crystal & space group & case & functional & remark & result & observed \\
\hline
double perovskite Ba$_{2}$CaIrO$_{6}$ & - & substitutional strontium on the barium site, 1/6 substitution & DFT (LDA) & - & substitutional energy 0.25 eV & - \\
SrAg$_{2}$As$_{2}$ & #129 & (1 0 0) face, slab thickness = 11.0 Å & revPBE+D3(BJ) & - & work function φ 3.96 eV & - \\
Cd$_{4}$Se$_{3}$S & #215 & neutral selenium vacancy, relative to the pure elements, supercell of 32 atoms & revTPSS & doubtful: it includes the strain energy of another functional's geometry & formation energy E$_{f}$ 2.45 eV & - \\
MgZn$_{2}$O$_{3}$ & #156 & - & DFT-PBEsol & - & calculated largest E$_{g}$ near the Fermi energy 1.177 eV; calculated occupied-unoccupied gap 1.177 eV & MgZn2O3 (alloy, P63mc): band gap 3.99 eV (film, optical transmission) \\
ZrBr$_{3}$ & #193 & - & DFT (LDA) & - & density of states N(E) averaged over approximately E$_{F}$ ± 0.4 eV 0.311 states/eV per atom & - \\
In$_{3}$Al$_{2}$P$_{2}$As$_{3}$ & #160 & (11$\bar{2}$0) face, slab thickness = 6.2 Å & DFT (r2SCAN) & - & ionization potential 5.50 eV & - \\
InN & - & neutral oxygen interstitial defect, 36-site supercell, μ_N at the N-rich limit & MACE-MPA-0 (machine-learned potential) & - & formation energy E$_{f}$ 0.41 eV & - \\
Ti$_{6}$CN$_{5}$ & #12 & - & PET-MAD-S 1.6 (machine-learned potential) & - & bulk modulus B 250 GPa & - \\
HfZrNbGeO$_{8}$ & #6 & - & DFT (r2SCAN) & - & density of states N(E) averaged over approximately E$_{F}$ ± 0.4 eV 0.224 states/eV per atom & - \\
Bi$_{4}$Se$_{3}$Te$_{3}$ & #12 & - & revPBE+D3 & doubtful: it includes the strain energy of another functional's geometry & formation energy from the elements -0.30 eV atom⁻¹ & - \\
CdZnO$_{2}$ & #156 & neutral zinc vacancy (site 1 of 2), relative to the pure elements, supercell of 32 atoms & DFT-PBEsol & - & formation energy E$_{f}$ 5.66 eV & - \\
Ba$_{2}$ZrNbO$_{6}$ & #123 & neutral lithium interstitial defect, relative to the pure elements, supercell of 30 atoms & DFT-PBE & - & formation energy E$_{f}$ 1.54 eV & - \\
HfSeS & #164 & substitutional bismuth on the hafnium site (next to 6 Se), 1/12 substitution & PBE+D3(BJ) & - & cell length a 3.679 Å; cell length c 23.77 Å; ⟨d$_{NN}$⟩ (dopant site, 6-fold coordination) 2.858 Å; change in average atomic volume 1.754 % & - \\
BiSbSeTe$_{2}$ & #6 & - & r2SCAN+D3(BJ) & - & mean interlayer spacing ⟨d⟩ 10.23 Å & - \\
Hf2ZrWC4 & C2/m & (010) surface, 8.0 Å film & DFT (r2SCAN) & - & density of states N(E) averaged over approximately E$_{F}$ ± 0.2 eV 0.288 states/eV per atom & - \\
InGa$_{2}$AlP$_{4}$ & #8 & (0 1 0) face, slab thickness = 3.9 Å & HSE06@PBE & - & ionization potential 6.22 eV & - \\
hexagonal FeGe & #191 & neutral germanium interstitial, 36-site supercell, μ_Ge at the Ge-rich limit & PET-OMat-S (machine-learned potential) & - & formation energy E$_{f}$ 1.55 eV & - \\
Cu2GaInO4 & P-3m1 & (11-20) surface, 4.7 Å film & DFT-PBEsol & - & calculated smallest direct gap 0.369 eV & - \\
GeSi$_{3}$ & #160 & (11$\bar{2}$0) face, d$_{slab}$ = 5.8 Å, hydrogen termination & DFT-PBE & - & calculated bandgap energy 1.51 eV & - \\
CsO$_{3}$Cl & #31 & (1 0 0) face, slab thickness = 13.1 Å & DFT-PBE & - & E$_{surf}$ 0.12 J/m2 & - \\
CsKGe$_{2}$I$_{6}$ & #160 & - & DFT-PBEsol & - & volume 40.4 Å3/atom & - \\
ZnAl$_{2}$S$_{4}$ & #160 & two-dimensional (2D) nanosheet, 1L & rVV10 & doubtful & work function φ 3.26 eV & - \\
ScGaAl$_{6}$N$_{8}$ & #12 & neutral nitrogen vacancy (next to 4 Al, 1 Ga and 1 Sc), supercell size: 48 atoms & DFT-PBEsol & - & maximum site-projected spin moment 0.320 μ_B & - \\
SiGe & #45 & substitutional tin on the germanium site, 1/16 substitution & DFT (r2SCAN) & doubtful: it includes the strain energy of another functional's geometry & substitutional energy 0.31 eV & - \\
BaSrZrTiO6 & F-43m & - & DFT-PBE & - & volume 13.8 Å3/atom & - \\
CaPd$_{2}$As$_{2}$ & #139 & (1 0 0) face, slab thickness = 8.7 Å & RPBE & - & work function φ 4.00 eV & - \\
MoV$_{4}$Si$_{3}$ & #140 & - & PET-MAD-S 1.6 (machine-learned potential) & - & bulk modulus B 191 GPa & - \\
CaMg$_{2}$As$_{2}$ & #164 & substitutional selenium on the arsenic site, 1/12 substitution & DFT-PBEsol & - & cell length a 4.351 Å; cell length c 7.006 Å; ⟨d$_{NN}$⟩ (dopant site, 7-fold coordination) 2.902 Å; change in average atomic volume 0.125 % & - \\
Al$_{2}$NP & #156 & substitutional germanium on the phosphorus site, 1/9 substitution & DFT-PBEsol & doubtful & total spin moment per cell 0.258 μ_B; maximum site-projected spin moment 0.051 μ_B & - \\
Co & #225 & - & DFT (r2SCAN) & - & c$_{44}$ 171.6 GPa; maximum site-projected spin moment 1.939 μ_B; Poisson's ratio (Voigt–Reuss–Hill average) 0.284; polycrystalline P-wave velocity 6.317 km/s; shear sound speed (polycrystalline) 3.469 km/s; Debye temperature Θ$_{D}$ from the average sound velocity 520.5 K & C44 92 GPa (298 K), Poisson's ratio 0.337 (β (fcc), 298 K), Debye temperature 410 K (cubic); Co (P63/mmc): transverse speed of sound 3.1 km/s (293 K); Co (cubic close-packed (fcc), nanocrystalline, Fm-3m): ordered moment 1.8 μB (film, 21.6 nm, for Co, 300 K, SQUID magnetometry); Co (hcp, P63/mmc): longitudinal speed of sound 5.798 km/s (polycrystal) \\
TiNbO4 & Cmmm & (010) surface, 10.1 Å film & DFT-PBEsol & - & work function φ 4.21 eV & - \\
ScAlN$_{2}$ & #123 & (1 1 0) face, slab thickness = 15.0 Å & DFT (LDA) & - & ionization potential 3.93 eV & - \\